Compound; Space group; Case; Theory; Remark; Result; experiment
InGaSTe; Pm; -; MACE-MPA-0 (machine-learned potential); -; cell volume per atom 31.0 Å³ per atom; -
SnMoS4; P-6m2; +0.75% biaxial strain in the (0001) plane; PBE+D3(BJ); -; "unit-cell parameter a 3.392 Å; cell length c 11.85 Å; crystal density 4.820 g/cm³; nearest-neighbor distance averaged over all atoms 2.508 Å; minimum first-shell coordination distance d_min of Mo 2.462 Å; longest Mo bond length in the first coordination shell 2.462 Å"; -
ordered Hf0.75Zr0.25S2; I-42m; -; DFT (PBE); -; enthalpy of formation -1.39 eV per atom; -
WSSe; -; 2D sheet, in-plane ε_xx = ε_yy = +1.5%; DFT (PBEsol); doubtful; E_vac − E_VBM 5.84 eV; -
cubic perovskite BaTiO3; -; -; DFT (PBE); -; enthalpy of formation -3.09 eV per atom; BaTiO3 (P4mm): formation enthalpy -394.8 kcal/mol
Ga4PAs3; I-42m; -; DFT (PBE); -; calculated minimum direct band gap 0.495 eV; Ga4PAs3 (alloy, F-43m): band gap 1.72 eV (film, photoluminescence)
HfNbFe4; F-43m; -; DFT (PBE); -; "density of states within about 0.2 eV of the Fermi energy 1.121 states/eV per atom; spin polarisation of the electronic states near the Fermi level -29.53 %; maximum atom-resolved spin moment 1.708 μ_B"; -
WVO4; Cmmm; ε_biax = +1% in the (010) plane, all other strains zero; DFT (PBE); -; calculated band-gap energy 0.00 eV; -